Computed values

Formula & Space group & System & Theory & Remark & Highest-frequency Γ mode without LO–TO splitting [cm^-1] & lab value \\
\hline
cubic HfAuIn intermetallic & F-43m, cubic & - & PBEsol & without LO-TO splitting & 161 & - \\
Ag2GeS2Te & Cmc21 & +1.5% shear strain between [010] and [001] & r²SCAN & without LO-TO splitting & 393 & - \\
rhombohedral hafnium tin platinum selenide (HfSnPtSe6) & R3, rhombohedral & pressure: 3 GPa & HSE06+D3(BJ) & without LO-TO splitting & 247 & - \\
PtNi & R-3m & - & PBEsol & without LO-TO splitting & 261 & - \\
thiogallate-type CdAl2Se4 & - & - & SOGGA & without LO-TO splitting & 375 & - \\
Au2AgIn & P4/mmm & - & PET-MAD-S 1.6 (machine-learned potential) & without LO-TO splitting & 148 & - \\
monoclinic C2F6S & P2_1/m, monoclinic & pressure: 4 GPa & PET-MAD-S 1.6+D3(BJ) (machine-learned potential) & without LO-TO splitting & 1818 & - \\
NaAlS2 & I-4m2 & - & PBEsol & without LO-TO splitting & 507 & - \\
tetragonal Au2Ni2AsP & P4mm, tetragonal & - & PBEsol & without LO-TO splitting & 296 & - \\
orthorhombic AlB4P4Sb & Imm2, orthorhombic & - & PBEsol & without LO-TO splitting & 718 & - \\
monoclinic zinc molybdenum oxide (ZnMoO4) & P2_1/c, monoclinic & - & HSE06 & without LO-TO splitting & 1038 & ZnMoO4 (P2/c): highest zone-centre phonon = 878 cm⁻¹ (powder, FT-Raman) \\
beta-Si3N4 & P6_3/m, hexagonal & - & LDA & without LO-TO splitting & 1056 & highest zone-centre phonon = 1047 cm⁻¹ (Raman) \\
monoclinic potassium magnesium copper sulfide (KMgCuS2) & P2/c, monoclinic & +4.5% shear deformation between [001] and [010] & PBEsol & without LO-TO splitting & 420 & - \\
trigonal Zn8Se5Te3 & P3m1, trigonal & - & r²SCAN & without LO-TO splitting & 239 & - \\
tetragonal Cd4S3Se & I4/mmm, tetragonal & -2% [100] uniaxial strain & PBEsol & without LO-TO splitting & 242 & - \\
tetragonal Hg6S3Se2Te & P-4m2, tetragonal & - & PET-OMat-S (machine-learned potential) & without LO-TO splitting & 219 & - \\